Crystal, Space group, Case, Method, Remark, Result, observed
tetragonal ordered Rb0.5K0.5CuC2, #115, under 4 GPa, rSCAN, -, electron band mass 0.31 mₑ, -
Co2B, I4/mcm, -, r2SCAN, -, unit-cell parameter a 4.921 angstrom; unit-cell parameter c 4.260 angstrom; calculated density 8.285 g/cm³; average distance from each atom to its closest neighbor 2.117 angstrom; closest interatomic contact involving cobalt 2.117 angstrom, "a = 5.006 Å (295 K, powder XRD), density 8.048 g/cm³ (X-ray)"
tetragonal Sr2AlTaO6, #123, initialized in form 2 of P4/mmm, SCAN, doubtful: it includes the strain energy of another functional's geometry, total energy with respect to the P4/mmm structure (form 1) 8.74 meV per atom, -
orthorhombic ordered In0.6Ga0.4P0.6Sb0.4, #44, -, SCAN0, -, computed energy band gap 1.17 eV, -
trigonal TiSnZrS6, #163, lattice fixed to that of TiSnPtS6, r2SCAN+rVV10, -, average distance from each atom to its closest neighbor 2.462 angstrom; mean distance between the zirconium site and the 6 closest atoms 2.552 angstrom, -
trigonal HfPtVS6, #149, -, r2SCAN+D3(BJ), doubtful, density of electronic states g(E) within roughly 0.2 eV on either side of the Fermi level 0.263 states/eV per atom, -
orthorhombic PdCrO4, #65, magnetic configuration: parallel, AM05, -, magnetization M 0.23 μB/atom, -
rhombohedral ordered Mg0.8Zn0.2Se0.2Te0.8, #160, -, PBEsol, -, electron band mass 0.14 mₑ, -